r2SCAN meta-GGA gives Ω-U2Mo an atomic volume of 18.1 Å^3/atom. r2SCAN+rVV10 gives K2Cu2Te5 (space group Cmcm) an atomic volume of 28.9 Å^3/atom. r2SCAN meta-GGA predicts that LiAlSi2N4 (space group I-4) has an atomic volume of 9.6 Å^3/atom. r2SCANh predicts that monoclinic AgO has an atomic volume of 13.5 Å^3/atom. When it is measured, the volume is 13.33 Å³/atom (diffraction). r2SCAN meta-GGA predicts that ZrCoGaAl4 (space group P4/mmm) has an atomic volume of 15.8 Å^3/atom. r2SCAN meta-GGA gives Sc3CoRuGa4 (space group P-6) an atomic volume of 16.4 Å^3/atom. r2SCAN meta-GGA predicts that Ni4BeH3 (space group I4mm) has an atomic volume of 6.9 Å^3/atom. r2SCAN+U gives LiCoSbO4 (space group P31m) an atomic volume of 12.2 Å^3/atom.